[PET-OMat-S (machine-learned potential)] tetragonal TiCuAl4 (P4/nmm, no. 129): volume per atom = 18.2 Å³/atom
[GGA-PBEsol] tetragonal ZnS (P42/mnm, no. 136), neutral hydrogen interstitial defect (H_i), 32-atom simulation cell, S-rich chemical potentials: formation energy E_f = 2.03 eV
[DFT-LDA] SnO (Pmn21), sheet, 4 layers: ionization potential = 5.15 eV; vs experiment: SnO (P4/nmm): ionisation energy 4.65 eV (film, p-type, measured in air, photoelectron spectroscopy in air)
[rigid-ion Morse (force field)] SnSiO4 (P21) (remark: doubtful: it relaxed to a cell whose proportions differ from the given one's by over 8%): volume per atom = 14.5 Å³/atom
[HSE06 hybrid DFT] WSeTe, two-dimensional (2D) nanosheet: ionization potential = 5.17 eV
[HSE06@PBE] 3R-WS2 (R3m), sheet, 3 layers: calculated E_gap = 1.75 eV; vs experiment: WS2 (R3m): optical gap 1.95 eV (film, 1 layer, 295 K, micro-photoluminescence peak)
[PET-MAD-S 1.6+D3(BJ) (machine-learned potential)] 3R-MoSSe (R3m, no. 160): volume per atom = 19.2 Å³/atom
[r2SCAN meta-GGA] tetragonal CePrH6 (P4/mmm, no. 123): volume per atom = 10.0 Å³/atom
[GGA-PBE] monoclinic LaYGeO5 (Pc, no. 7), arsenic atom occupying an oxygen lattice site (AsO) (site 4 of 10), 1/20 substitution: ⟨d_NN⟩ at the dopant site = 2.304 angstrom, ΔV_atom/V_atom = 5.381 %
[MACE-MPA-0 (machine-learned potential)] tetragonal NiCo2S4 (I41/amd, no. 141), neutral cobalt vacancy (VCo), pure-element reservoirs, 28-atom supercell: formation energy E_f = 2.55 eV
[vdW-DF2] rock-salt TiC (110) surface, 9.2 Å thick: electron work function = 3.89 eV; vs experiment: work function 3.7 eV ((110) face)
[GGA-PBEsol] B2 CoFe: lattice parameter a = 2.802 angstrom; vs experiment: a = 2.857 Å (CsCl type)
[GGA-PBE] orthorhombic SiGeO4 (Cmmm, no. 65): volume per atom = 8.9 Å³/atom
[r2SCAN meta-GGA] hexagonal ZnAg3 (P63/mmc, no. 194), neutral antisite silver on the zinc sublattice (AgZn), simulation box of 24 atoms: mean outward displacement of first-shell atoms from the defect site = 0.026 angstrom, maximum displacement of a host atom from its unrelaxed position = 0.030 angstrom
[DFT-LDA] tetragonal Ni2MnGa (100) surface (I4/mmm, no. 139), 5.6 Å thick: mean density of states in a window of roughly ±0.2 eV centred on E_F = 0.654 states/eV per atom, electron spin polarization in an energy window around E_F = -28.69 %, maximum site-projected spin moment = 4.188 μB
[DFT-LDA] Hg5S3Se2 (R3m), (11-20) surface, 4.2 Å film: calculated direct band gap = 1.348 eV
[GGA-PBE] Fe2Ni (P-3m1), (10-11) surface, 5.9 Å film (remark: doubtful: it includes the strain energy of another functional's geometry): surface energy = 2.30 J/m2
[DFT-LDA] cubic CoNi3Si8 (Pm-3m, no. 221), neutral antisite silicon on the nickel sublattice (SiNi), pure-element reservoirs, 24-atom supercell (remark: doubtful: it includes the strain energy of another functional's geometry): formation energy E_f = 3.14 eV
[AM05] trigonal HgTiN2 (P3m1, no. 156): lowest optical-branch frequency at the BZ center (negative for an imaginary mode) = 69.45 cm^-1
[GGA-PBEsol] trigonal MgZnO2 (P3m1, no. 156), copper atom occupying a zinc lattice site (CuZn) (site 2 of 2), 1/8 substitution: lattice parameter a = 3.259 angstrom, unit-cell edge length c = 10.27 angstrom, ⟨d⟩ from the doped site to its 4 NNs = 1.981 angstrom, ΔV_atom/V_atom = -0.179 %
[r2SCAN meta-GGA] WTi3O8 (Cmmm), Bi substituting for Ti (site 1 of 2), 1 in 6 (remark: doubtful: it includes the strain energy of another functional's geometry): substitution energy = 6.09 eV
[DFT-LDA] rhombohedral Sb (R-3m), (10-11) surface, 14.4 Å film: electron work function = 4.54 eV; vs experiment: Sb (R-3m): work function 4.56 eV (mean of literature values, surface cleanliness less certain)
[GGA-PBE] CSi7 (P3m1), (11-20) surface, 9.1 Å film: ionization potential = 4.93 eV
[DFT-LDA] Mn3CuAs2 (P4mm) (remark: doubtful: it includes the strain energy of another functional's geometry): ΔH_f = -0.04 eV atom⁻¹